{"compound": "GeSSe", "space_group": "P3m1", "method": "PET-OMat-S+D3(BJ) (machine-learned potential)", "elastic modulus C44 [GPa]": 7.35, "Poisson's ratio (Voigt–Reuss–Hill average)": 0.299}
{"compound": "CdSiN2", "space_group": "R3m", "method": "PBE+D3(BJ)", "elastic modulus C44 [GPa]": 48.14}
{"compound": "InLiS", "space_group": "P4/mmm", "method": "MACE-MPA-0 (machine-learned potential)", "elastic modulus C44 [GPa]": 1.81}
{"compound": "Pb2AlTaO6", "space_group": "Fm-3m", "method": "PBEsol", "elastic modulus C44 [GPa]": 110.3, "Poisson's ratio (Voigt–Reuss–Hill average)": 0.279, "vL (polycrystal) [km s⁻¹]": 5.667, "vt (polycrystal) [km s⁻¹]": 3.140, "Debye temperature (elastic) [K]": 454.8}
{"compound": "Ga2AlP2Sb", "space_group": "P3m1", "method": "PET-OMAD-S (machine-learned potential)", "elastic modulus C44 [GPa]": 32.38, "Poisson's ratio (Voigt–Reuss–Hill average)": 0.275, "empirically predicted hardness HV [GPa]": 5.421, "vL (polycrystal) [km s⁻¹]": 5.213, "vt (polycrystal) [km s⁻¹]": 2.903, "Debye temperature (elastic) [K]": 339.7}
{"compound": "HfTiVN3", "space_group": "P3m1", "method": "SevenNet-l3i5 (machine-learned potential)", "elastic modulus C44 [GPa]": 115.1, "Poisson's ratio (Voigt–Reuss–Hill average)": 0.344, "vL (polycrystal) [km s⁻¹]": 6.424, "vt (polycrystal) [km s⁻¹]": 3.129, "Debye temperature (elastic) [K]": 487.1}
{"compound": "Zn6Te5Se", "space_group": "P31m", "method": "MACE-MPA-0 (machine-learned potential)", "elastic modulus C44 [GPa]": 18.19, "Poisson's ratio (Voigt–Reuss–Hill average)": 0.304, "vL (polycrystal) [km s⁻¹]": 3.771, "vt (polycrystal) [km s⁻¹]": 2.001, "Debye temperature (elastic) [K]": 217.3}
{"compound": "α-Ge3N4", "method": "PET-MAD-S 1.6 (machine-learned potential)", "elastic modulus C44 [GPa]": 91.48}
{"compound": "ordered In0.8Ga0.2As", "space_group": "R3m", "method": "MACE-MPA-0 (machine-learned potential)", "elastic modulus C44 [GPa]": 19.03}
{"compound": "GaAlNP", "space_group": "P3m1", "method": "PET-OMat-S (machine-learned potential)", "elastic modulus C44 [GPa]": 42.78}
{"compound": "ordered In0.75Al0.25Sb", "space_group": "P3m1", "method": "PET-OMAD-S (machine-learned potential)", "elastic modulus C44 [GPa]": 17.73, "Poisson's ratio (Voigt–Reuss–Hill average)": 0.291, "empirically predicted hardness HV [GPa]": 3.153, "vL (polycrystal) [km s⁻¹]": 3.631, "vt (polycrystal) [km s⁻¹]": 1.970, "Debye temperature (elastic) [K]": 203.8}
{"compound": "Ba2TiPbO6", "space_group": "P4/mmm", "method": "MACE-MPA-0 (machine-learned potential)", "elastic modulus C44 [GPa]": 71.63, "Poisson's ratio (Voigt–Reuss–Hill average)": 0.266, "vL (polycrystal) [km s⁻¹]": 5.699, "vt (polycrystal) [km s⁻¹]": 3.219, "Debye temperature (elastic) [K]": 435.3}
{"compound": "AlSb", "space_group": "I-4m2", "method": "PET-OMAD-S (machine-learned potential)", "remark": "doubtful: the cell is unstable against strain in DFT", "elastic modulus C44 [GPa]": 24.69}
{"compound": "Fe", "space_group": "Fm-3m", "method": "revPBE", "remark": "doubtful", "elastic modulus C44 [GPa]": 231.8, "Poisson's ratio (Voigt–Reuss–Hill average)": 0.246, "vL (polycrystal) [km s⁻¹]": 7.420, "vt (polycrystal) [km s⁻¹]": 4.304, "Debye temperature (elastic) [K]": 651.6, "experimental value": "Fe (Im-3m): Poisson's ratio 0.28 (welded), longitudinal speed of sound 5.85 km/s (293 K, isotropic solid), Debye temperature 464 K (single crystal, from elastic constants, from literature single-crystal elastic constants); Fe (phase not stated): transverse speed of sound 3240 m/s (Armco iron (commercially pure))"}
{"compound": "Pd", "space_group": "Fm-3m", "method": "r2SCAN", "elastic modulus C44 [GPa]": 63.27, "Poisson's ratio (Voigt–Reuss–Hill average)": 0.395, "vL (polycrystal) [km s⁻¹]": 4.531, "vt (polycrystal) [km s⁻¹]": 1.891, "Debye temperature (elastic) [K]": 258.2, "experimental value": "C44 71.7 GPa (single crystal), Poisson's ratio 0.39 (296 K, annealed), longitudinal speed of sound 4540 m/s (fcc, 293 K), transverse speed of sound 1900 m/s (fcc), Debye temperature 275 K (fcc, calorimetric, approximate)"}
{"compound": "In2Co3Ni3C2", "space_group": "P-4m2", "method": "PET-OMat-S (machine-learned potential)", "elastic modulus C44 [GPa]": 50.00}